First-principles data

- tetragonal CuBiSrO2S in P4/nmm: optB86b-vdW net spin moment 0.00 μ_B/atom
- rock salt nickel oxide: r2SCAN+rVV10 calculated direct band gap 2.59 eV; vs experiment: NiO (R-3m): band gap = 3.5 eV (4 K, optical reflectivity)